Calculated properties

In2Ga4N5As [P3], neutral Ga interstitial, 36-atom cell by HSE06 hybrid DFT => calculated widest gap near the Fermi level 0.450 eV, calculated gap between filled and empty levels 0.000 eV
LaIn2BiSe4 [P2/m], sulfur-for-selenium substitution (next to 2 Bi, 3 In and 1 La), site fraction 1/16 by M06-2X (remark: doubtful: the cells may differ in a second way, such as a distortion that only some of them made, so their differences needn't come from the stated change) => calculated widest gap near the Fermi level 2.605 eV, calculated gap between filled and empty levels 2.605 eV
Ag6SiSO8 [I4_1/amd], tantalum-for-silver substitution (5-fold site), site fraction 1/12 by HSE06 hybrid DFT (remark: doubtful) => calculated widest gap near the Fermi level 0.338 eV
In2GaAl3Sb6 [Pm], Ge substituting for Sb (site 4 of 6), 1 in 24 by DFT-LDA => calculated widest gap near the Fermi level 0.280 eV, calculated gap between filled and empty levels 0.000 eV
wurtzite CdSe [P63mc], Lu substituting for Cd, 1 in 18 by HSE06 hybrid DFT => calculated widest gap near the Fermi level 1.571 eV, calculated gap between filled and empty levels 0.000 eV [observed: undoped CdSe (P63mc): band gap 1.7 eV (300 K)]
ZrSn2O6 [P-31m], Hf substituting for Zr, 1 in 6 by DFT-LDA => calculated widest gap near the Fermi level 3.140 eV, calculated gap between filled and empty levels 3.140 eV
SrTiO3 [R-3c], lanthanum-for-strontium substitution, site fraction 1/8 by DFT (PBEsol) => calculated widest gap near the Fermi level 2.192 eV, calculated gap between filled and empty levels 0.000 eV [observed: undoped SrTiO3 (cubic perovskite): band gap 3.25 eV (indirect)]
Föppl-structure LiO by r2SCAN+rVV10 => calculated widest gap near the Fermi level 2.816 eV, calculated gap between filled and empty levels 2.816 eV [observed: optical gap 3.0 eV (powder, 295 K, UV/Vis diffuse reflectance)]